Q: What does r²SCAN give for NbPtGe (Pnma)?
A: The ρ_calc is 12.46 g cm⁻³, the mean NN distance is 2.526 Å, the unit-cell edge length a is 6.523 Å, the b lattice parameter is 3.905 Å, the unit-cell edge length c is 7.551 Å and the mean Nb–neighbor distance (15 nearest neighbors) is 3.028 Å.
Experiment gives it a = 6.447, b = 3.927, c = 7.502 Å (powder XRD, on the paper's own axes).

Task: estimate the HSE result for hexagonal Na2TaVSe4 (P-6m2).
Answer: calculated energy separation between the highest filled and lowest empty states 0.000 eV

Q: What does HISS give for tetragonal CaTi2Ir3 (P4/mmm) (remark: doubtful)?
A: The average DOS within approximately ±0.4 eV of the Fermi level is 0.353 states/eV per atom.

Task: estimate the GGA-PBEsol result for triclinic CaAsP2 (P-1).
Answer: formation energy per atom -0.59 eV atom⁻¹

Task: estimate the HSEsol result for a neutral Ti vacancy in orthorhombic Ti2Cr2GaS8 (Imm2) (26-site supercell).
Answer: net spin magnetisation per cell 10 Bohr magnetons and largest on-site spin moment 2.921 Bohr magnetons

Task: estimate the SevenNet-0 (machine-learned potential) result for CaNbIr2Al (I-4m2) (remark: without LO-TO splitting).
Answer: top zone-centre optical mode 301 cm-1

Task: estimate the B1WC result for a neutral Sn-on-Pt antisite (next to 3 S and 3 Se) in monoclinic SnPt3S3Se5 (Pm) (24-site supercell).
Answer: calculated width of the largest electronic gap close to EF 0.888 eV and calculated energy separation between the highest filled and lowest empty states 0.888 eV

Q: What does r2SCAN+rVV10 give for monoclinic ZrTiSe4 (P2/m)?
A: The unit-cell edge length a is 6.112 Å, the b lattice parameter is 3.674 Å and the unit-cell edge length c is 6.369 Å.

Q: What does GGA-PBEsol give for a Li dopant on a Sn site in hexagonal Ti2Sn (P63/mmc) (1 out of 12) (remark: doubtful)?
A: The substitution energy is 2.27 eV.

Q: What does r2SCAN+SOC give for the (11-20) surface of CaPdAgZn (R3m) (4.4 Å film)?
A: The surface energy is 0.94 J m-2.

Q: What does r2SCAN+SOC give for a neutral In interstitial in InGaP2 (Cm) (32-atom cell, from the pure elements)?
A: The formation energy is 4.18 eV.

Task: estimate the GGA-PBEsol result for a neutral Fe vacancy (site 2 of 5) in monoclinic Fe7Pt3Ni2 (P2/m) (24-site supercell, all Δμ = 0 relative to the elemental phases).
Answer: formation energy 1.69 eV

Task: estimate the GGA-PBEsol result for a neutral Zr vacancy (site 3 of 4) in monoclinic Hf4Zr4CN7 (Cm) (48-site supercell).
Answer: average DOS within approximately ±0.4 eV of the Fermi level 0.255 states/eV per atom

Task: estimate the HSE result for InAl2PAs2 (P3m1).
Answer: calculated width of the largest electronic gap close to EF 1.648 eV and calculated energy separation between the highest filled and lowest empty states 1.648 eV

Task: estimate the HSE result for a neutral Cu-on-Ni antisite in monoclinic NiCu2Al (Cm) (36-site supercell).
Answer: average DOS within approximately ±0.4 eV of the Fermi level 0.277 states/eV per atom

Q: What does GGA-PBEsol give for a Ga dopant on a Ge site (9-fold site) in orthorhombic Y5Ge6 (Cmmm) (Ga doping level: 16.7%)?
A: The average DOS within approximately ±0.4 eV of the Fermi level is 0.502 states/eV per atom.